With WC, we obtain for Ni3Sb [Pm-3m] an average DOS within approximately ±0.2 eV of the Fermi level of 0.901 states/eV per atom and an average Fermi velocity of 2.719 10⁵ m/s. Calculations on La6InAgZn4 [I4/mmm] (uniaxially strained by -2.4% along [001]) with HSE12 yield an average DOS within approximately ±0.4 eV of the Fermi level of 0.743 states/eV per atom. With HSE06, we obtain for PdAu4Sn [C2/m] ((010) biaxial strain, ε = +0.75%) (remark: without LO-TO splitting) a highest Γ-point phonon frequency of 141 1/cm. Calculations on MgCdZnO3 [P-3m1] (-3% axial strain along [0001] at fixed cross-section) with r2SCAN yield an ε(0) of 15.2. In the lab, HfSi2 (Cmcm) shows a volume of 16.23 Å³/atom (diffraction). With r2SCAN, we obtain for HfSi2 [P6222] a mean atomic volume of 16.0 Å³ per atom. With MACE-MPA-0 (machine-learned potential), we obtain for YPdZnGa2 [I-4m2] a modulus of rigidity (Hill average) of 27.41 GPa, an isotropic Young's modulus in the Voigt–Reuss–Hill (VRH) scheme of 73.33 GPa, an elastic stiffness coefficient c11 of 90.89 GPa, an elastic stiffness coefficient c12 of 55.88 GPa, an elastic stiffness coefficient c13 of 71.37 GPa and an elastic stiffness coefficient c33 of 118.1 GPa. With LDA, we obtain for Ga3SbTe2 [P-3m1] a mean atomic volume of 23.6 Å³ per atom. With MACE-MPA-0 (machine-learned potential), we obtain for Ru5Cu [P-6m2] a formation energy from the elements of 0.10 eV atom⁻¹.